{"formula": "Li2Mo3Ir15", "sg": "Cmcm", "xc": "DFT-PBEsol", "average volume per atom [Å^3/atom]": 13.9}
{"formula": "tetragonal TiAl₂Si", "sg": "I4/mmm", "xc": "DFT (r2SCAN)", "average volume per atom [Å^3/atom]": 14.8}
{"formula": "trigonal Th₄Si₃Te₂", "sg": "P3̄m1", "xc": "DFT (r2SCAN)", "average volume per atom [Å^3/atom]": 27.4}
{"formula": "rhombohedral Zr₂PTe₂", "sg": "R3̄m", "xc": "r²SCAN+rVV10", "average volume per atom [Å^3/atom]": 25.2}
{"formula": "Ba2Pd2Hg", "sg": "Immm", "xc": "r²SCAN+rVV10", "average volume per atom [Å^3/atom]": 27.0}
{"formula": "monoclinic KNH₂ (potassium amide)", "sg": "P2₁/m", "xc": "vdW-DF3-opt2", "average volume per atom [Å^3/atom]": 12.9, "experiment": "volume 13.86 Å³/atom (diffraction)"}
{"formula": "rhombohedral SrUO₄ (strontium uranate)", "sg": "R3̄m", "xc": "r²SCAN+rVV10", "average volume per atom [Å^3/atom]": 13.6}
{"formula": "CaZnGe", "sg": "P-6m2", "xc": "DFT (r2SCAN)", "average volume per atom [Å^3/atom]": 21.8}